Simulation summary

r2SCAN+D3(BJ) gives C20H12As4S4 (space group C2/c, #15) a ρ of 2.080 g/cm³, a nearest-neighbor distance averaged over all atoms of 1.344 Å, a b lattice parameter of 9.340 Å, a lattice parameter c of 20.20 Å, a β (conventional cell) of 101.6 ° and an average distance from the As site to its first coordination shell of 1.887 Å.
PBEsol predicts that Ni4HfSi3 (space group Cmm2, #35) has a ρ of 8.111 g/cm³, a nearest-neighbor distance averaged over all atoms of 2.378 Å, a unit-cell parameter a of 5.148 Å, a b lattice parameter of 7.100 Å and an average of the 10 shortest interatomic distances from the Hf site of 2.707 Å.
r²SCAN gives Hf2Al (space group I4/mmm, #139) a ρ of 10.58 g/cm³, a nearest-neighbor distance averaged over all atoms of 2.931 Å, a unit-cell parameter a of 3.353 Å, a lattice parameter c of 10.72 Å and an average of the 10 shortest interatomic distances from the Hf site of 3.062 Å. In the lab, Hf2Al (I4/mcm) shows a density of 10.283 g/cm³ (X-ray).
r²SCAN predicts that Ni3Ag3Ga2 (space group Pmmm) has a ρ of 9.615 g/cm³, a nearest-neighbor distance averaged over all atoms of 2.606 Å, a unit-cell parameter a of 3.871 Å, a b lattice parameter of 3.877 Å, a lattice parameter c of 7.354 Å and an average of the 12 shortest interatomic distances from the Ag site of 2.715 Å.
r²SCAN predicts that SnSi5 (space group P-3m1) has a ρ of 3.254 g/cm³, a nearest-neighbor distance averaged over all atoms of 2.400 Å, a unit-cell parameter a of 3.932 Å, a lattice parameter c of 19.76 Å and an average of the 4 shortest interatomic distances from the Sn site of 2.669 Å.
PBEsol predicts that full-Heusler VCo2Sn has a ρ of 9.127 g/cm³, a nearest-neighbor distance averaged over all atoms of 2.571 Å, a unit-cell parameter a of 5.937 Å and an average of the 8 shortest interatomic distances from the Sn site of 2.571 Å. Experiment gives it a = 5.98 Å (L2_1).
HSE06+D3 predicts that C4H6Se2 (space group P21/c) has a ρ of 2.177 g/cm³, a nearest-neighbor distance averaged over all atoms of 1.263 Å, a unit-cell parameter a of 4.204 Å, a b lattice parameter of 15.70 Å, a lattice parameter c of 9.940 Å and a β (conventional cell) of 99.56 °.
rVV10 predicts that AuGaSeTe (space group R3m) has a ρ of 7.183 g/cm³, a nearest-neighbor distance averaged over all atoms of 2.594 Å, a unit-cell parameter a of 4.000 Å, a lattice parameter c of 47.37 Å and an average of the 4 shortest interatomic distances from the Au site of 2.705 Å.
PBEsol predicts that Hg2BeSTe2 (space group I-4m2, #119) has a ρ of 7.124 g/cm³, a nearest-neighbor distance averaged over all atoms of 2.518 Å, a unit-cell parameter a of 4.212 Å, a lattice parameter c of 18.32 Å and an average of the 4 shortest interatomic distances from the Be site of 2.471 Å.
r2SCAN+rVV10 gives Mg2MnCl6 (space group C2/m, #12) (ferromagnetic (110) sheets with alternating magnetization) a ρ of 2.647 g/cm³ and a nearest-neighbor distance averaged over all atoms of 2.499 Å.
r²SCAN gives K2YAsO4 (space group P2/m, #10) a ρ of 4.201 g/cm³, a nearest-neighbor distance averaged over all atoms of 2.361 Å, a unit-cell parameter a of 5.806 Å, a b lattice parameter of 3.388 Å, a lattice parameter c of 6.449 Å and a β (conventional cell) of 107.5 °.
r²SCAN gives aluminum diboride (AlB2) (space group P6/mmm, #191) ([11-20] axis strained uniaxially by +2%) a ρ of 3.126 g/cm³, a nearest-neighbor distance averaged over all atoms of 1.943 Å and a longest Al bond length in the first coordination shell of 2.398 Å. As measured, unstrained AlB2 (hexagonal, P6/mmm) has a density of 3.19 g/cm³ (X-ray).
PBEsol predicts that RhPt3 (space group P4/nmm, #129) has a ρ of 19.51 g/cm³, a nearest-neighbor distance averaged over all atoms of 2.710 Å, a unit-cell parameter a of 2.737 Å, a lattice parameter c of 15.63 Å and an average of the 12 shortest interatomic distances from the Rh site of 2.701 Å.
r²SCAN gives Mg2Pt9Pd (space group P4/mmm, #123) a ρ of 17.46 g/cm³, a nearest-neighbor distance averaged over all atoms of 2.770 Å, a unit-cell parameter a of 3.922 Å, a lattice parameter c of 11.81 Å and an average of the 12 shortest interatomic distances from the Pd site of 2.787 Å.
r²SCAN gives TiMoCN (space group P4/mmm, #123) a ρ of 7.035 g/cm³, a nearest-neighbor distance averaged over all atoms of 2.143 Å, a unit-cell parameter a of 3.058 Å, a lattice parameter c of 4.287 Å and an average of the 6 shortest interatomic distances from the Mo site of 2.156 Å.
r²SCAN gives D022 TiAl3 (space group I4/mmm) a ρ of 3.422 g/cm³, a nearest-neighbor distance averaged over all atoms of 2.704 Å, a unit-cell parameter a of 3.824 Å, a lattice parameter c of 8.551 Å and an average of the 12 shortest interatomic distances from the Ti site of 2.813 Å. In the lab, it shows a density of 3.4 g/cm³ and a = 3.854, c = 8.584 Å (diffraction).